Simulation summary

At the r2SCAN level, thallium thiogallate [I4/mcm] shows a density of states within about 0.2 eV of the Fermi level of 0.101 states/eV per atom.
According to r2SCAN, Mg1 N1 Sc1 Zr2 [P4/mmm] (+1.6% equibiaxial strain in (001)) (remark: without LO-TO splitting) has a highest zone-center phonon frequency of 529 cm⁻¹.
At the MACE-MPA-0 (machine-learned potential) level, dicobalt boride [I4/mcm] ((001) in-plane biaxial strain of +1.6%, no out-of-plane cell relaxation) (remark: without LO-TO splitting) shows a highest zone-center phonon frequency of 461 cm⁻¹.
At the LDA level, Cu1 Y1 [P6₃/mmc] (remark: doubtful: it includes the strain energy of another functional's geometry) shows a formation energy of -0.06 eV per atom. In experiments on Cu1 Y1 (Pm-3m), the formation enthalpy is -39 kJ/mol, or -0.2 eV/atom.
According to PBEsol, Ni2 Pd1 Pt1 Si2 [P4mm] has a formation energy of -0.72 eV per atom.
At the r2SCAN level, ZnMoO4 [P21/c] (-1.5% biaxial strain in the (001) plane) shows a volume of 25.8 Å³ per atom. In the lab, unstrained ZnMoO4 (P-1) shows a volume of 14.27 Å³/atom (diffraction).
At the r2SCAN level, Ag1 As2 Ba2 Li1 [P6̄m2] (remark: doubtful) shows a mean electron effective mass of 0.09 electron masses.
At the DD-r2SCANH level, S1 Se3 Te1 Zn5 [R3m] shows a computed smallest direct gap of 1.713 eV.
At the HSE06 level, Al3 Rh2 Ta1 [P4/mmm] shows a density of states within about 0.4 eV of the Fermi level of 0.261 states/eV per atom and a highest zone-centre vibration of the computed cell of 414.3 cm⁻¹.
At the r2SCAN level, Ta2 V1 [P3̄m1] (using the VMo₂ cell parameters) shows a resistivity at 300 K of 20.4 μΩ cm.
At the PBEsol level, Cl4 Cs2 I2 Te1 [I4/m] shows a volume of 35.8 Å³ per atom.
According to Hartree-Fock, Cu2AlGaCl8 [C2] (remark: doubtful: it relaxed to a cell whose proportions differ from the given one's by over 8%) has a transverse speed of sound in a polycrystal of 1.073 km/s and an elastic Debye temperature of 107.6 K.
According to GW (G0W0@PBEsol), L10 iron platinum (under 6 GPa pressure) has a density of states within about 0.2 eV of the Fermi level of 0.676 states/eV per atom and a spin polarisation near the Fermi level of -49.59 %.
At the PBEsol level, LiBa2NS [P4/mmm] shows a bulk modulus of 50 GPa.
At the vdW-DF2 level, Mg3 S2 Se4 Zn3 [Cm] shows a volume of 25.3 Å³ per atom.
According to WC, CuPt-ordered Ga₀.₅Al₀.₅As (under 0.5 GPa pressure) has a volume of 23.0 Å³ per atom.